Calculations on Pt2Ge (space group P-62m) (on the lattice of Ni2Ge) with r²SCAN yield a resistivity from phonons at 300 K (in the basal plane) of 12.77 μΩ cm, a resistivity from phonons at 300 K (along c) of 6.255 μΩ cm, an electron-phonon coupling constant λ of 0.200 and an electrons' mean free path at 300 K of 20.17 nm.
In experiments on Cu3N (cubic anti-ReO3, Pm-3m), the highest zone-centre phonon is 629.1 cm⁻¹ (film, FTIR reflectivity and transmissivity). With PBEsol, we obtain for Cu<sub>3</sub>N (space group P6<sub>3</sub>22) (remark: without LO-TO splitting) a highest zone-center phonon frequency of 523 cm-1.
Calculations on Ti<sub>3</sub>Pd<sub>5</sub> (space group P4/mmm) (+1.6% (110) biaxial strain, out-of-plane dimension fixed) with MEAM (force field) (remark: without LO-TO splitting) yield a highest zone-center phonon frequency of 249 cm-1.
With HSE06, we obtain for NiAu<sub>3</sub> (space group P4/mmm) a volume of 16 Å³/atom.
With LDA, we obtain for Sr<sub>4</sub>Te<sub>3</sub>S (space group Pm-3m) a mean electron effective mass of 0.36 m_e.
With HSEsol, we obtain for NaAlHfO<sub>4</sub> (space group I-4) a calculated band gap of 5.7 eV.
With AM05, we obtain for MgZn<sub>4</sub>SeTe<sub>4</sub> (space group R3m) a mean electron effective mass of 0.11 m_e.
With mTASK, we obtain for AgInRuH6 (space group P312) a calculated band gap of 1.4 eV.